formula	symmetry	functional	mean atomic volume [Å3/atom]	measured
Ti2Ag	I4/mmm	vdW-DF2	18.5	-
zinc tungstate	#13	revPBE	11.8	volume = 11.03 Å³/atom (diffraction)
B2 HfRu	-	HSEsol	16.5	volume = 16.77 Å³/atom (diffraction)
η-TiNi3	-	RPBE	12.1	volume = 11.67 Å³/atom (diffraction)
potassium hydroxide	#14	r2SCAN+D4	13.4	volume = 14.04 Å³/atom (diffraction)
V4O7	P-1	optB88-vdW	10.1	volume = 10.04 Å³/atom (diffraction)
rhombohedral cesium germanium bromide	#160	LAK	37.6	-
orthorhombic calcium silicon nitride	-	revPBE+D3	11.9	volume = 12.11 Å³/atom (150 K, diffraction)
Cu2MgSiS4	Pmn21	B3LYP	19.8	volume = 18.83 Å³/atom (293 K, diffraction)
ErSi	Cmcm	PBE+D3	20.3	volume = 20.49 Å³/atom (diffraction)
B2 LaMg	-	GGA-PBE	31.2	volume = 31.29 Å³/atom (diffraction)
LiCrGe2O6	#14	rev-vdW-DF2	10.9	volume = 10.79 Å³/atom (295 K, diffraction)
silicon tetraiodide	#205	optB86b-vdW	41.1	volume = 42.98 Å³/atom (diffraction)
L21 Rh2CuSn	-	GGA-PBEsol	14.4	volume = 14.51 Å³/atom (diffraction)
BaSO4	Pnma	HSEsol	14.1	volume = 14.44 Å³/atom (293 K, diffraction)
ErPdBi	#216	r2SCANh	24.2	-
sulvanite copper niobium selenide	-	r²SCAN	22.7	-
Mg10Si3O14(OH)4	#34	revPBE+D3	8.9	volume = 8.94 Å³/atom (diffraction)
Ba3GeS5	Pnma	r²SCAN	28.3	volume = 27.49 Å³/atom (296 K, diffraction)
PtPb	P63/mmc	r2SCAN-L	23.1	volume = 21.49 Å³/atom (diffraction)
LaCoGe3	#107	HSE	18.3	volume = 18.67 Å³/atom (diffraction)
perovskite YTiO3	#62	rVV10	11.8	volume = 11.47 Å³/atom (127 K, diffraction)
chromium hexacarbonyl	#62	PET-OMATPES (a learned potential that was trained on r2SCAN), at its own relaxed structure and not DFT's	15.2	volume = 15.90 Å³/atom (diffraction)
rock-salt cesium fluoride	#225	PBE0	27.9	volume = 27.11 Å³/atom (diffraction)